{"formula": "AgCdO₇Sb₂", "sg": "P-4m2, no. 115", "xc": "r²SCAN", "computed energy gap [eV]": 0.40}
{"formula": "CaPd₂Si₂", "sg": "I4/mmm, no. 139", "xc": "r²SCAN", "computed energy gap [eV]": 0.00}
{"formula": "Al₂GaO₆Rh", "sg": "R-3, no. 148", "xc": "DD-r2SCANH with spin-orbit coupling", "computed energy gap [eV]": 5.14}
{"formula": "GaSe₂Y", "sg": "R-3m, no. 166", "xc": "r²SCAN", "computed energy gap [eV]": 0.77}
{"formula": "K3ScBr6", "sg": "P21/c", "xc": "HSE06", "computed energy gap [eV]": 4.81}
{"formula": "Nb₂O₁₄Se₂W", "sg": "C2, no. 5", "xc": "HSE06+D3", "computed energy gap [eV]": 4.30}
{"formula": "BNbZn", "sg": "Cmcm, no. 63", "xc": "r²SCAN", "computed energy gap [eV]": 0.00}
{"formula": "cubic vacancy-ordered double perovskite I₆Rb₂Te", "xc": "r2SCAN+rVV10", "computed energy gap [eV]": 1.38, "measured": "I6Rb2Te (P4/mnc): optical gap = 1.43 eV (optical)"}
{"formula": "AcTa₅W₃Zr", "sg": "P4/nmm, no. 129", "xc": "r²SCAN", "computed energy gap [eV]": 0.00}
{"formula": "β-BeH₂O₂", "xc": "r2SCAN+rVV10", "computed energy gap [eV]": 5.85}
{"formula": "TbNi2As2", "sg": "Pnma", "case": "no spin", "xc": "r²SCAN", "remark": "4f levels left out", "computed energy gap [eV]": 0.00}
{"formula": "N₂SnSr", "sg": "I-42d, no. 122", "xc": "HSE06", "computed energy gap [eV]": 2.18}
{"formula": "GeNiRh", "sg": "P-62m, no. 189", "xc": "r²SCAN", "computed energy gap [eV]": 0.00}
{"formula": "BaCa3Te4", "sg": "R-3m", "xc": "HSE06", "computed energy gap [eV]": 2.11}
{"formula": "FISr", "sg": "P4/nmm, no. 129", "xc": "HSE06", "computed energy gap [eV]": 5.46}
{"formula": "BiCs₃", "sg": "Fm-3m, no. 225", "xc": "HSE06", "computed energy gap [eV]": 0.96, "measured": "band gap = 0.55 eV (β)"}
{"formula": "HRbSeSi", "sg": "C2/m, no. 12", "xc": "HSE06", "computed energy gap [eV]": 1.54}
{"formula": "brown phase BaCuNd₂O₅", "xc": "HSE06", "remark": "4f levels left out", "computed energy gap [eV]": 3.59}
{"formula": "AlCuGe", "sg": "R-3m, no. 166", "xc": "r²SCAN", "computed energy gap [eV]": 0.00}
{"formula": "BrCdCl", "sg": "P3m1, no. 156", "xc": "HSE06", "computed energy gap [eV]": 4.20}
{"formula": "LiPb₂Se₆", "sg": "I4/mcm, no. 140", "xc": "r2SCAN+rVV10", "computed energy gap [eV]": 0.00}
{"formula": "K3Cu3SeS2", "sg": "Cmcm", "xc": "HSE06", "computed energy gap [eV]": 1.63}
{"formula": "9R-BaO₃Si", "xc": "DD-r2SCANH with spin-orbit coupling", "computed energy gap [eV]": 6.86}
{"formula": "orthorhombic Bi₂O₅Si", "sg": "Cmc2₁, no. 36", "xc": "HSE06", "computed energy gap [eV]": 4.02}